First-principles data

Calculations on orthorhombic copper zinc tin sulfide Cu$_{2}$ZnSnS$_{4}$ in Aem2 with EV93 yield a near-Fermi-level density of states (DOS, window half-width ≈ 0.4 eV) of 0.256 states/eV per atom.

With r²SCAN, we obtain for rutile TiO$_{2}$ in P4$_{2}$/mnm an atomic volume of 10.5 Å³/atom. As measured, it has a volume of 10.38 Å³/atom (diffraction).

Calculations on orthorhombic CuC$_{2}$N$_{3}$ in Pnma (-2% biaxial strain in the (001) plane) with r²SCAN yield a distance from Cu to its farthest first-shell neighbor of 1.816 Å.

With GGA-PBEsol, we obtain for orthorhombic InAg$_{2}$SbSe$_{4}$ in Fmmm an atomic volume of 22.3 Å³/atom.

Calculations on monoclinic ordered SrMg$_{0.5}$Hg$_{1.5}$ in Cm with HSE yield a ΔE$_{f}$ of -0.45 eV/atom.

With SCAN+rVV10, we obtain for SrFeSn3 in I4mm a total magnetic moment per atom of 0.38 μB per atom.

With DFT-LDA, we obtain for SnGe5Se5Te in P2/m (at 2 GPa) a theoretical band gap E$_{g}$ of 0.00 eV.

With HSE, we obtain for Ag2Li2TiS4 in I-42m (-1% uniaxial strain along [001]) an energy at which optical absorption first reaches 10 per micrometre of 3.348 eV, a reflectivity at 589 nm of 17.27 %, a 589 nm refractive index of 2.422, an extinction coefficient at 589 nm of 0.000, a 193 nm refractive index of 1.474 and an extinction coefficient at 193 nm of 0.972.

With optB88-vdW, we obtain for monoclinic Ca$_{3}$La$_{6}$BC$_{2}$Sn$_{3}$ in C2/m (remark: doubtful: it includes the strain energy of another functional's geometry) a ΔE$_{f}$ of -0.50 eV/atom.

With r²SCAN, we obtain for rhombohedral Hf-Cr-Mn compound Hf$_{2}$CrMn$_{3}$ in R$\bar{3}$m (+2.4% biaxial strain in the (10-10) plane, other dimensions held) (remark: doubtful) a total magnetic moment per atom of 0.54 μB per atom.

With GGA-PBEsol, we obtain for trigonal barium calcium lead oxide Ba$_{3}$CaPb$_{2}$O$_{9}$ in P$\bar{3}$m1 an atomic volume of 16.0 Å³/atom.

Calculations on orthorhombic Nb-Pd compound NbPd$_{2}$ in Immm (+1.2% biaxial strain in the (001) plane) with r²SCAN yield a length of lattice vector a of 2.865 Å, a lattice parameter b of 3.971 Å, a c of 8.335 Å, a calculated density of 10.71 g/cm³, a mean nearest-neighbour (NN) spacing of 2.777 Å and a shortest Nb–neighbor distance in the first coordination shell of 2.777 Å.

Calculations on orthorhombic NiRuIrMgC in Pmmm with r²SCAN+rVV10 yield an atomic volume of 12.3 Å³/atom.

Calculations on rhombohedral Ba$_{2}$KO$_{6}$I in R$\bar{3}$ (+1.6% uniaxial strain along [11-20]) with rSCAN (remark: doubtful: the cells may differ in a second way, such as a distortion that only some of them made, so their differences needn't come from the stated change) yield a theoretical minimum direct band gap of 3.937 eV.

With r²SCAN, we obtain for tetragonal Y-Cr-Rh compound YCrRh$_{6}$ in P4/mmm (on the lattice of YCrPt6) a near-Fermi-level density of states (DOS, window half-width ≈ 0.2 eV) of 1.057 states/eV per atom, a spin polarization around the Fermi energy of 22.47 % and a maximum spin magnetic moment on a single atom of 2.911 Bohr magnetons.

Calculations on hcp Cu in P6$_{3}$/mmc with WC yield a near-Fermi-level density of states (DOS, window half-width ≈ 0.2 eV) of 0.329 states/eV per atom and an average electron speed at the Fermi level of 9.506 10⁵ m/s.

Calculations on rhombohedral MgCdSeTe in R3m with GGA-PBEsol yield a wavenumber of the lowest-lying optical phonon at the Brillouin zone centre (negative if imaginary) of 37.81 cm⁻¹.

Calculations on O3-ScNaO$_{2}$ with HSE yield an atomic volume of 11.8 Å³/atom. Measurements on ScNaO2 (R-3m) find a volume of 11.77 Å³/atom (diffraction).

With r²SCAN, we obtain for cubic Laves phase Os$_{2}$La an atomic volume of 19.2 Å³/atom. In the lab, Os2La (Fd-3m) shows a volume of 19.29 Å³/atom (diffraction).

With MACE-MPA-0 (machine-learned potential), we obtain for monoclinic SnZnAg$_{2}$S$_{3}$Te in Cm (remark: without LO-TO splitting) an ω$_{max}$(Γ) of 282 cm⁻¹.

Calculations on Pb3HgS3Se in R3m with rSCAN yield an atomic volume of 25.6 Å³/atom.

Calculations on SiGe10C3 in Imm2 with GGA-PBEsol (remark: doubtful) yield a near-Fermi-level density of states (DOS, window half-width ≈ 0.4 eV) of 0.186 states/eV per atom.

With HSE, we obtain for tetragonal VLaO$_{4}$ in I4$_{1}$/amd (+1.5% biaxial strain in the (001) plane) a theoretical minimum direct band gap of 4.700 eV, an E$_{strained}$ − E$_{unstrained}$ of 3.344 meV/atom and a mean in-plane stress (negative in compression) of 2.538 GPa.

With HSE, we obtain for K2ZrCl4Br2 in I4/m a length of lattice vector a of 7.299 Å, a c of 10.75 Å, a calculated density of 2.732 g/cm³ and a mean nearest-neighbour (NN) spacing of 2.688 Å.